Experimentally, CdS (F-43m) has a band gap of 2.42 eV (sphalerite, 298 K). Calculations on zinc blende cadmium(II) sulfide (space group #216) with HSE06@PBE yield a computed widest DOS gap near the Fermi level E$_{F}$ of 2.035 eV and a computed E$_{LUMO}$ − E$_{HOMO}$ of 2.035 eV.

With B3LYP+D3(BJ), we obtain for Y$_{3}$LaO$_{6}$ (space group #156) a computed widest DOS gap near the Fermi level E$_{F}$ of 5.953 eV and a computed E$_{LUMO}$ − E$_{HOMO}$ of 5.953 eV.

As measured, Zn2MgO3 (alloy, P63mc) has a band gap of 3.99 eV (film, optical transmission). Calculations on a neutral zinc self-interstitial (Zn$_{i}$) in Zn$_{2}$MgO$_{3}$ (space group #156) (+0.75% biaxial strain in the (0001) plane (cubic {111}), 24-atom supercell) with r2SCAN+D4 yield a computed widest DOS gap near the Fermi level E$_{F}$ of 1.234 eV and a computed E$_{LUMO}$ − E$_{HOMO}$ of 0.000 eV.

With HSE06@PBE, we obtain for SnGe3Si2N8 (space group Pm) a computed widest DOS gap near the Fermi level E$_{F}$ of 3.363 eV and a computed E$_{LUMO}$ − E$_{HOMO}$ of 3.363 eV.

With PBE+D3(BJ), we obtain for a neutral vacancy on the boron sublattice (V$_{B}$) (site 2 of 2) in AlB$_{5}$N$_{6}$ (space group #157) (supercell size: 36 atoms) a computed widest DOS gap near the Fermi level E$_{F}$ of 4.135 eV and a computed E$_{LUMO}$ − E$_{HOMO}$ of 0.298 eV.

With AM05, we obtain for silver substituting for zinc (Ag$_{Zn}$) (site 5 of 5) in Zn$_{5}$Mg$_{2}$O$_{7}$ (space group #160) (1/15 substitution) (remark: doubtful: the moment doesn't fit the electron count, so bands are partly filled on this k-mesh) a computed widest DOS gap near the Fermi level E$_{F}$ of 0.701 eV and a computed E$_{LUMO}$ − E$_{HOMO}$ of 0.000 eV.

Calculations on nickel(II) orthosilicate (Ni$_{2}$SiO$_{4}$) (space group #227) with LDA yield a computed widest DOS gap near the Fermi level E$_{F}$ of 0.535 eV and a computed E$_{LUMO}$ − E$_{HOMO}$ of 0.535 eV.

With TASK, we obtain for Mo$_{4}$SSe$_{7}$ (space group #156) a computed widest DOS gap near the Fermi level E$_{F}$ of 0.670 eV and a computed E$_{LUMO}$ − E$_{HOMO}$ of 0.670 eV.

Experiment gives undoped CuGaO2 (delafossite) an optical gap of 3.6 eV (direct absorption edge). With PBEsol, we obtain for zinc substituting for gallium (Zn$_{Ga}$) in 2H-copper gallium oxide (25% Zn-doped) a computed widest DOS gap near the Fermi level E$_{F}$ of 0.354 eV and a computed E$_{LUMO}$ − E$_{HOMO}$ of 0.000 eV.

Calculations on Li3PS2Se2 (space group C2) with HSE06@PBE yield a computed widest DOS gap near the Fermi level E$_{F}$ of 3.360 eV and a computed E$_{LUMO}$ − E$_{HOMO}$ of 3.360 eV.

With PBE, we obtain for N substituting for O (3-fold site) in InGaAl2O6 (space group R3) (8.33% N) a computed widest DOS gap near the Fermi level E$_{F}$ of 1.506 eV and a computed E$_{LUMO}$ − E$_{HOMO}$ of 0.673 eV.

Calculations on Al$_{4}$TeSe$_{2}$S (space group #156) with PBEsol0 yield a computed widest DOS gap near the Fermi level E$_{F}$ of 1.875 eV and a computed E$_{LUMO}$ − E$_{HOMO}$ of 1.875 eV.

With PBEsol, we obtain for Ga$_{6}$P$_{5}$As (space group #146) a computed widest DOS gap near the Fermi level E$_{F}$ of 1.106 eV and a computed E$_{LUMO}$ − E$_{HOMO}$ of 1.106 eV.

With HSE03, we obtain for indium substituting for lead (In$_{Pb}$) in SnPbSe$_{2}$ (space group #166) (1/7 substitution) a computed widest DOS gap near the Fermi level E$_{F}$ of 0.315 eV and a computed E$_{LUMO}$ − E$_{HOMO}$ of 0.000 eV.

With PBEsol, we obtain for indium substituting for cadmium (In$_{Cd}$) in HgCd$_{2}$S$_{3}$ (space group #44) (doped at 1 in 10, biaxially strained by -0.75% in the (001) plane) a computed widest DOS gap near the Fermi level E$_{F}$ of 0.352 eV and a computed E$_{LUMO}$ − E$_{HOMO}$ of 0.000 eV.

In the lab, LiMgP (cubic MgAgAs type (C1b, half-Heusler), F-43m) shows a band gap of 2.3 eV (powder, 300 K, UV-Vis diffuse reflectance). With PBE, we obtain for LiMgP (space group #189) a computed widest DOS gap near the Fermi level E$_{F}$ of 0.301 eV and a computed E$_{LUMO}$ − E$_{HOMO}$ of 0.301 eV.

As measured, undoped ZnNa2Se2 (Ibam) has a band gap of 2.9 eV (powder, diffuse reflectance). With PBE+D4, we obtain for nitrogen substituting for selenium (N$_{Se}$) in ZnNa$_{2}$Se$_{2}$ (space group #72) (12.5% N-doped) a computed widest DOS gap near the Fermi level E$_{F}$ of 0.875 eV and a computed E$_{LUMO}$ − E$_{HOMO}$ of 0.515 eV.

In experiments on SnS2 (P-3m1), the band gap is 2.2 eV (n-type). Calculations on selenium substituting for sulfur (Se$_{S}$) in tin(IV) sulfide (SnS$_{2}$) (space group #141) (1/16 substitution) with HSE06@PBE yield a computed widest DOS gap near the Fermi level E$_{F}$ of 1.847 eV and a computed E$_{LUMO}$ − E$_{HOMO}$ of 1.847 eV.

Measurements on Mo2S3Se (alloy, P63/mmc) find an optical gap of 1.79 eV (1 layer, photoluminescence). With r2SCAN+rVV10, we obtain for a neutral vacancy on the sulfur sublattice (V$_{S}$) (site 2 of 3) in Mo$_{2}$S$_{3}$Se (space group #31) (supercell size: 24 atoms) a computed widest DOS gap near the Fermi level E$_{F}$ of 0.374 eV and a computed E$_{LUMO}$ − E$_{HOMO}$ of 0.374 eV.

Experimentally, ZnAl2Se4 (I-4) has a band gap of 3.52 eV (13 K, optical energy gap). With PBE0@PBE, we obtain for defect chalcopyrite zinc aluminum selenide a computed widest DOS gap near the Fermi level E$_{F}$ of 3.901 eV and a computed E$_{LUMO}$ − E$_{HOMO}$ of 3.901 eV.

When Zr2N2S (P63/mmc) is measured, the optical gap is 2.9 eV (film, nanostructure, 99 nm, ellipsometry). With r2SCAN, we obtain for As substituting for S in Zr2N2S (space group P63/mmc) (12.5% As) a computed widest DOS gap near the Fermi level E$_{F}$ of 0.779 eV and a computed E$_{LUMO}$ − E$_{HOMO}$ of 0.000 eV.

With PBEsol, we obtain for selenium substituting for chlorine (Se$_{Cl}$) (next to 6 K) in NaK$_{2}$Cl$_{3}$ (space group #164) (+1.5% biaxial strain in the (0001) plane (cubic {111}), 16.7% Se substitution) a computed widest DOS gap near the Fermi level E$_{F}$ of 2.563 eV and a computed E$_{LUMO}$ − E$_{HOMO}$ of 0.000 eV.

Measurements on Mg0.5Zn0.5O (alloy) find a band gap of 4.5 eV (film, metastable solid solution). Calculations on a neutral vacancy on the magnesium sublattice (V$_{Mg}$) in ZnMgO$_{2}$ (space group #166) (supercell size: 28 atoms) with HSE06+D3(BJ) yield a computed widest DOS gap near the Fermi level E$_{F}$ of 3.953 eV, a computed E$_{LUMO}$ − E$_{HOMO}$ of 0.000 eV, a net spin magnetisation per cell of 2 μ_B and a highest spin moment of any atom of 0.196 μ_B.

Calculations on a neutral vacancy on the oxygen sublattice (V$_{O}$) (4-fold site) in TiZr$_{3}$O$_{8}$ (space group #121) (supercell size: 24 atoms) with PBE yield a computed widest DOS gap near the Fermi level E$_{F}$ of 2.510 eV and a computed E$_{LUMO}$ − E$_{HOMO}$ of 0.654 eV.